Calculated properties

At the DD-r²SCANH level, Zn3CdS4 in R3m (at 1.5 GPa) shows a computed E_g^dir of 3.311 eV. Experimentally, Cd0.25Zn0.75S (alloy, P63mc) has a band gap of 3.2 eV (film, optical absorption).